Computed values

red copper oxide (Pn-3m) / PBEsol (remark: without LO-TO splitting) / ω_max(Γ): 660 1/cm [measured: highest zone-centre phonon = 79 meV (Γ4- (Γ15-) mode)]
PbGe3 (P3m1) / PBEsol (remark: without LO-TO splitting) / ω_max(Γ): 261 1/cm
ZnCaF2I2 (R-3m) / PET-MAD-S 1.6+D3(BJ) (machine-learned potential) (remark: without LO-TO splitting) / ω_max(Γ): 447 1/cm
MoW2Si6 (C222), +1% biaxial strain in the (001) plane / CHGNet 0.3.0 (machine-learned potential) (remark: without LO-TO splitting) / ω_max(Γ): 307 1/cm
ordered AlAs0.25P0.75 (P-43m) / PBE (remark: without LO-TO splitting) / ω_max(Γ): 414 1/cm
MoSSe, sheet / PET-OMAD-S (machine-learned potential) (remark: without LO-TO splitting) / ω_max(Γ): 432 1/cm
ordered Cd0.5Zn0.5O (P3m1), +0.75% biaxial strain in the (0001) plane / PBE (remark: without LO-TO splitting) / ω_max(Γ): 502 1/cm
h-scandium(III) nitride, -3% uniaxial strain along [0001] / revPBE+D3(BJ)-ATM (remark: without LO-TO splitting) / ω_max(Γ): 550 1/cm [measured: ScN (Fm-3m): highest zone-centre phonon = 340.7 cm⁻¹ (film, spectroscopic ellipsometry)]